{"compound": "ordered Sc0.5Ga0.5N", "space_group": "P3m1", "system": "under 3 GPa pressure", "method": "PET-MAD-S 1.6 (machine-learned potential)", "atomic volume [Å3/atom]": 12.6}
{"compound": "Nb-Re compound Nb4Re", "space_group": "I4/m", "method": "GGA-PBEsol", "DOS near E_F (about ±0.2 eV) [states/eV per atom]": 0.792}
{"compound": "barium bismuth iodide Ba2BiI", "space_group": "R-3m", "method": "GW (G₀W₀@r2SCAN)", "computed lowest direct bandgap [eV]": 1.973}
{"compound": "CaZnOTe", "space_group": "P6_3mc", "method": "WC", "remark": "doubtful: it includes the strain energy of another functional's geometry", "E_f [eV per atom]": -1.61}
{"compound": "Ba-Mg-Ag compound Ba6MgAg", "space_group": "I4/mmm", "method": "vdW-DF-cx", "DOS near E_F (about ±0.2 eV) [states/eV per atom]": 1.295}
{"compound": "Mg2ZrTiO6", "space_group": "P4/mmm", "method": "r²SCAN", "atomic volume [Å3/atom]": 12.4}
{"compound": "Au-Cd compound Au5Cd4", "space_group": "I4/mmm", "system": "keeping the Au5Ag4 lattice", "method": "r²SCAN", "mean NN distance [angstrom]": 2.868, "mean distance between the cadmium site and the 12 closest atoms [angstrom]": 2.924}
{"compound": "zirconium telluride Zr2Te", "space_group": "Cmcm", "system": "+3% biaxial (010) strain at constant perpendicular cell length", "method": "rev-vdW-DF2", "DOS near E_F (about ±0.2 eV) [states/eV per atom]": 0.793}
{"compound": "barium bismuth copper sulfide BaBiCuS3", "space_group": "Cmcm", "method": "GGA-PBEsol", "computed lowest direct bandgap [eV]": 1.630}
{"compound": "Cd7Se5Te2", "space_group": "R3m", "method": "HSE", "computed E_gap [eV]": 0.96}
{"compound": "W-Al compound W3Al", "space_group": "P4/mmm", "method": "r²SCAN", "mass density [g/cm³]": 15.38, "mean NN distance [angstrom]": 2.724, "length of lattice vector a [angstrom]": 3.295, "unit-cell edge length c [angstrom]": 5.751, "mean distance between the tungsten site and the 14 closest atoms [angstrom]": 2.922}
{"compound": "titanium vanadium chromium nitride TiV2CrN4", "space_group": "Cmmm", "method": "RPA@PBEsol", "remark": "doubtful: it includes the strain energy of another functional's geometry", "E_f [eV per atom]": -1.02}
{"compound": "Cs2PbZn2S4", "space_group": "C2/m", "system": "+1.6% biaxial strain in the (001) plane", "method": "r²SCAN", "energy at which optical absorption first reaches 10 per micrometre [eV]": 3.288, "R(589 nm) [%]": 19.04, "RI at 589 nm": 2.549, "k (589 nm)": 0.001, "RI at 193 nm": 1.748, "k (193 nm)": 1.194}
{"compound": "AuSn2Sb3", "space_group": "Cm", "system": "Cm order", "method": "optB88-vdW", "DOS near E_F (about ±0.4 eV) [states/eV per atom]": 0.274}
{"compound": "Ag12NiIn3", "space_group": "P4/mmm", "system": "+2.4% uniaxial strain along [001]", "method": "r²SCAN", "atomic volume [Å3/atom]": 17.7}
{"compound": "ZrSiS4", "space_group": "I41/amd", "system": "at 1 GPa", "method": "evGW0@r2SCAN", "computed E_gap [eV]": 2.78}
{"compound": "yttrium gallium oxide YGaO3", "space_group": "Pm-3m", "method": "MACE-MPA-0 (machine-learned potential)", "bulk modulus [GPa]": 189}
{"compound": "CaPAsO6", "space_group": "P312", "system": "on the lattice of CaSbAsO6", "method": "GGA-PBEsol", "electron effective mass m* [mₑ]": 0.45}
{"compound": "4Hb-TaS2", "system": "under biaxial strain of +1% in the (0001) plane", "experiment": "unstrained TaS2 (Fmm2): volume 35.06 Å³/atom (diffraction)", "method": "r2SCAN+D3(BJ)", "atomic volume [Å3/atom]": 19.5}
{"compound": "Cu4Sb4Se3STe4", "space_group": "Pm", "system": "under biaxial strain of -2% in the (001) plane", "method": "optB88-vdW", "computed lowest direct bandgap [eV]": 0.494}
{"compound": "Ta-Co-Al-Ga compound Ta8Co2AlGa", "space_group": "P422", "system": "under biaxial strain of -3% in the (001) plane", "method": "r²SCAN", "length of lattice vector a [angstrom]": 6.051, "unit-cell edge length c [angstrom]": 5.106, "mass density [g/cm³]": 14.76, "mean NN distance [angstrom]": 2.536, "min. Ga–1NN distance [angstrom]": 2.553, "maximum first-shell bond length around gallium [angstrom]": 2.694}
{"compound": "Fe2PtPdNi2", "space_group": "P4/mmm", "method": "HSE", "remark": "doubtful: it relaxed to a cell whose proportions differ from the given one's by over 8%", "computed E_gap [eV]": 0.00}
{"compound": "CS2", "space_group": "Pbcn", "method": "rMS-RPBEl", "computed lowest direct bandgap [eV]": 3.454}
{"compound": "cesium lutetium scandium selenide Cs2LuScSe4", "space_group": "R-3m", "method": "vdW-DF-cx", "directionally averaged hole effective mass (harmonic mean) [mₑ]": 0.418}
{"compound": "titanium vanadium tin sulfide TiV2SnS8", "space_group": "P2/m", "method": "PET-OMat-S (machine-learned potential)", "remark": "doubtful: it includes the strain energy of another functional's geometry", "E_f [eV per atom]": -0.76}
{"compound": "Rb-Au-Sn-Pb compound Rb2Au6SnPb", "space_group": "R3m", "method": "GGA-PBEsol", "R(589 nm) [%]": 46.04, "RI at 589 nm": 2.484, "k (589 nm)": 2.505, "RI at 193 nm": 0.907, "k (193 nm)": 1.368}
{"compound": "cubic CaSiO3 perovskite", "system": "under uniaxial strain of -1.5% in the [001] direction", "method": "r²SCAN", "directionally averaged hole effective mass (harmonic mean) [mₑ]": 0.891, "E_strained − E_unstrained [meV/atom]": 2.034, "uniaxial tensile stress (negative in compression) [GPa]": -4.576}
{"compound": "cesium manganese fluoride Cs2MnF4", "space_group": "I4/mmm", "method": "WC", "E_f [eV per atom]": -2.87}
{"compound": "tantalum gallium silicide Ta6GaSi", "space_group": "P-6m2", "method": "WC", "computed E_gap [eV]": 0.00}
{"compound": "rhenium silicide Re3Si", "space_group": "Fm-3m", "method": "MACE-MPA-0 (machine-learned potential)", "longitudinal wave velocity of the polycrystalline aggregate [km s⁻¹]": 5.325, "transverse sound velocity v_t of the polycrystalline aggregate [km s⁻¹]": 2.008, "Debye temperature (elastic) [K]": 279.9}
{"compound": "Zr-W-Al compound Zr2WAl", "space_group": "P4/mmm", "method": "r²SCAN", "DOS near E_F (about ±0.2 eV) [states/eV per atom]": 0.529, "Fermi-surface average of v_F [10⁵ m/s]": 4.641, "Voigt–Reuss–Hill shear modulus [GPa]": 60.40, "E_VRH [GPa]": 157.5, "elastic modulus C11 [GPa]": 212.7, "elastic modulus C12 [GPa]": 106.7}
{"compound": "MgTaPd6", "space_group": "P4/mmm", "method": "HSE", "remark": "without LO-TO splitting", "highest Γ-point phonon frequency [1/cm]": 240}